First-principles data

Crystal  Space group  experiment  Theory  Result
CaCoF4  I4_1/a, No. 88  -  r²SCAN+U  bandgap pressure coefficient α_P 24.0 meV/GPa; theoretical V(dE_g/dV) -1.64 eV; theoretical derivative of the smallest direct gap with respect to ln V -1.63 eV; volume dependence of the magnetic moment, ∂ln m/∂ln V 0.08; bulk modulus under hydrostatic loading 68.5 GPa
C16H28Cl6MnN4  P-1  -  r²SCAN+rVV10  bandgap pressure coefficient α_P -53.7 meV/GPa; theoretical V(dE_g/dV) 1.03 eV; theoretical derivative of the smallest direct gap with respect to ln V 0.95 eV; volume dependence of the magnetic moment, ∂ln m/∂ln V 0.00; bulk modulus under hydrostatic loading 19.2 GPa
NH4SbCl6  C2/c  -  r²SCAN+rVV10  bandgap pressure coefficient α_P 45.4 meV/GPa; theoretical V(dE_g/dV) -0.67 eV; theoretical derivative of the smallest direct gap with respect to ln V -0.67 eV; bulk modulus under hydrostatic loading 14.7 GPa
C12H10F3N3O  P-1, No. 2  -  r²SCAN+rVV10  bandgap pressure coefficient α_P -86.4 meV/GPa; theoretical V(dE_g/dV) 1.02 eV; theoretical derivative of the smallest direct gap with respect to ln V 1.17 eV; bulk modulus under hydrostatic loading 11.8 GPa
Y2NiCoO6  R-3, No. 148  -  r²SCAN+U  bandgap pressure coefficient α_P -2.2 meV/GPa; theoretical V(dE_g/dV) 0.39 eV; theoretical derivative of the smallest direct gap with respect to ln V 0.14 eV; volume dependence of the magnetic moment, ∂ln m/∂ln V 0.52; bulk modulus under hydrostatic loading 178 GPa
K2TeCl6  P21/c  -  r²SCAN+rVV10  bandgap pressure coefficient α_P -138 meV/GPa; theoretical V(dE_g/dV) 1.96 eV; theoretical derivative of the smallest direct gap with respect to ln V 0.79 eV; bulk modulus under hydrostatic loading 14.2 GPa
iridium(III) sulfate  R-3, No. 148  -  r2SCAN  bandgap pressure coefficient α_P 34.5 meV/GPa; theoretical V(dE_g/dV) -2.71 eV; theoretical derivative of the smallest direct gap with respect to ln V -2.91 eV; bulk modulus under hydrostatic loading 78.6 GPa
MgZn3Se4  P-43m, No. 215  -  r2SCAN  bandgap pressure coefficient α_P 69.0 meV/GPa; theoretical V(dE_g/dV) -4.18 eV; theoretical derivative of the smallest direct gap with respect to ln V -4.18 eV; bulk modulus under hydrostatic loading 60.6 GPa
C11H9N3O2S  P21  -  r²SCAN+rVV10  bandgap pressure coefficient α_P -93.6 meV/GPa; theoretical V(dE_g/dV) 1.09 eV; theoretical derivative of the smallest direct gap with respect to ln V 1.14 eV; bulk modulus under hydrostatic loading 11.6 GPa
lanthanum orthotantalate  P2/c, No. 13  -  r2SCAN  bandgap pressure coefficient α_P 7.4 meV/GPa; theoretical V(dE_g/dV) -1.05 eV; theoretical derivative of the smallest direct gap with respect to ln V -0.99 eV; bulk modulus under hydrostatic loading 142 GPa
V12O29  P-1, No. 2  -  r²SCAN+U  bandgap pressure coefficient α_P -20.6 meV/GPa; theoretical V(dE_g/dV) 1.37 eV; theoretical derivative of the smallest direct gap with respect to ln V 0.97 eV; volume dependence of the magnetic moment, ∂ln m/∂ln V -0.26; bulk modulus under hydrostatic loading 66.4 GPa
cubic yttrium oxide fluoride  F-43m, No. 216  -  r2SCAN  bandgap pressure coefficient α_P 24.0 meV/GPa; theoretical V(dE_g/dV) -3.73 eV; theoretical derivative of the smallest direct gap with respect to ln V -3.90 eV; bulk modulus under hydrostatic loading 156 GPa
calcium zirconium trioxide  R3c, No. 161  CaZrO3 (Pnma): bulk modulus = 154 GPa  r2SCAN  bandgap pressure coefficient α_P 14.7 meV/GPa; theoretical V(dE_g/dV) -2.23 eV; theoretical derivative of the smallest direct gap with respect to ln V -2.36 eV; bulk modulus under hydrostatic loading 152 GPa
SrMg2Ga2N4  Cm, No. 8  -  r2SCAN  bandgap pressure coefficient α_P 47.2 meV/GPa; theoretical V(dE_g/dV) -6.10 eV; theoretical derivative of the smallest direct gap with respect to ln V -6.10 eV; bulk modulus under hydrostatic loading 129 GPa
BaNi3FeO8  C2/m, No. 12  -  r²SCAN+U  bandgap pressure coefficient α_P 0.4 meV/GPa; theoretical V(dE_g/dV) -0.04 eV; theoretical derivative of the smallest direct gap with respect to ln V -1.01 eV; volume dependence of the magnetic moment, ∂ln m/∂ln V 0.15; bulk modulus under hydrostatic loading 91.9 GPa
Rb2Be(SO4)2·2H2O  P2_1/c, No. 14  -  r2SCAN  bandgap pressure coefficient α_P 137 meV/GPa; theoretical V(dE_g/dV) -3.82 eV; theoretical derivative of the smallest direct gap with respect to ln V -3.83 eV; bulk modulus under hydrostatic loading 27.9 GPa
La3Os2O10  C2/m, No. 12  -  r2SCAN  bandgap pressure coefficient α_P -5.2 meV/GPa; theoretical V(dE_g/dV) 0.65 eV; theoretical derivative of the smallest direct gap with respect to ln V 0.21 eV; volume dependence of the magnetic moment, ∂ln m/∂ln V 3.24; bulk modulus under hydrostatic loading 126 GPa
Sr6Co(CN2)2N3  P2_12_12, No. 18  -  r2SCAN  bandgap pressure coefficient α_P -24.0 meV/GPa; theoretical V(dE_g/dV) 1.50 eV; theoretical derivative of the smallest direct gap with respect to ln V 1.50 eV; volume dependence of the magnetic moment, ∂ln m/∂ln V 0.05; bulk modulus under hydrostatic loading 62.6 GPa
MgTi2O4  P1, No. 1  -  r²SCAN+U  bandgap pressure coefficient α_P -8.1 meV/GPa; theoretical V(dE_g/dV) 1.35 eV; theoretical derivative of the smallest direct gap with respect to ln V 1.14 eV; volume dependence of the magnetic moment, ∂ln m/∂ln V 0.29; bulk modulus under hydrostatic loading 167 GPa
AgBi2Se3F  P2_1/m, No. 11  -  r2SCAN  bandgap pressure coefficient α_P 4.5 meV/GPa; theoretical V(dE_g/dV) -0.26 eV; theoretical derivative of the smallest direct gap with respect to ln V -1.18 eV; bulk modulus under hydrostatic loading 58.1 GPa
CaW2O2(PO4)2  Fddd, No. 70  -  r²SCAN+U  bandgap pressure coefficient α_P 13.3 meV/GPa; theoretical V(dE_g/dV) -1.76 eV; theoretical derivative of the smallest direct gap with respect to ln V -2.02 eV; volume dependence of the magnetic moment, ∂ln m/∂ln V 0.36; bulk modulus under hydrostatic loading 132 GPa
Sc2VO5  Pna2_1, No. 33  -  r²SCAN+U  bandgap pressure coefficient α_P -11.4 meV/GPa; theoretical V(dE_g/dV) 2.05 eV; theoretical derivative of the smallest direct gap with respect to ln V 0.88 eV; volume dependence of the magnetic moment, ∂ln m/∂ln V 0.38; bulk modulus under hydrostatic loading 181 GPa
NbS4  C2/c, No. 15  -  r²SCAN+rVV10  bandgap pressure coefficient α_P -167 meV/GPa; theoretical V(dE_g/dV) 2.94 eV; theoretical derivative of the smallest direct gap with respect to ln V 2.85 eV; bulk modulus under hydrostatic loading 17.7 GPa
orthorhombic Sb2Se3  Pnma  pressure slope of the gap = -140 meV/GPa, bulk modulus = 30 GPa (powder, pressure-volume equation of state)  r²SCAN+rVV10  bandgap pressure coefficient α_P -198 meV/GPa; theoretical V(dE_g/dV) 2.95 eV; theoretical derivative of the smallest direct gap with respect to ln V 2.08 eV; bulk modulus under hydrostatic loading 14.9 GPa
Ba2OTe  P4/nmm, No. 129  -  r²SCAN+rVV10  bandgap pressure coefficient α_P -54.3 meV/GPa; theoretical V(dE_g/dV) 2.20 eV; theoretical derivative of the smallest direct gap with respect to ln V 2.20 eV; bulk modulus under hydrostatic loading 40.4 GPa
SrO2  I4/mmm  -  r2SCAN  bandgap pressure coefficient α_P -12.7 meV/GPa; theoretical V(dE_g/dV) 1.08 eV; theoretical derivative of the smallest direct gap with respect to ln V 1.08 eV; bulk modulus under hydrostatic loading 85.1 GPa
Ag2AuPSe4  I-4, No. 82  -  r²SCAN+rVV10  bandgap pressure coefficient α_P 34.7 meV/GPa; theoretical V(dE_g/dV) -2.06 eV; theoretical derivative of the smallest direct gap with respect to ln V -2.02 eV; bulk modulus under hydrostatic loading 59.5 GPa
C6H2N6O2  P2_1/c, No. 14  -  r²SCAN+rVV10  bandgap pressure coefficient α_P -7.2 meV/GPa; theoretical V(dE_g/dV) 0.16 eV; theoretical derivative of the smallest direct gap with respect to ln V 0.14 eV; bulk modulus under hydrostatic loading 22.2 GPa
YTiIrO6  C2/c, No. 15  -  r2SCAN  bandgap pressure coefficient α_P -6.0 meV/GPa; theoretical V(dE_g/dV) 0.97 eV; theoretical derivative of the smallest direct gap with respect to ln V 0.84 eV; volume dependence of the magnetic moment, ∂ln m/∂ln V 0.20; bulk modulus under hydrostatic loading 162 GPa
GaAlSe2  I4/mcm, No. 140  -  r2SCAN  bandgap pressure coefficient α_P -74.9 meV/GPa; theoretical V(dE_g/dV) 2.36 eV; theoretical derivative of the smallest direct gap with respect to ln V 2.78 eV; bulk modulus under hydrostatic loading 31.5 GPa
PdPtS2  Pmna, No. 53  -  r2SCAN  bandgap pressure coefficient α_P 15.7 meV/GPa; theoretical V(dE_g/dV) -1.85 eV; theoretical derivative of the smallest direct gap with respect to ln V -1.85 eV; bulk modulus under hydrostatic loading 117 GPa
InGaCr2O6  R3  -  r²SCAN+U  bandgap pressure coefficient α_P 12.1 meV/GPa; theoretical V(dE_g/dV) -2.60 eV; theoretical derivative of the smallest direct gap with respect to ln V -2.60 eV; volume dependence of the magnetic moment, ∂ln m/∂ln V 0.18; bulk modulus under hydrostatic loading 215 GPa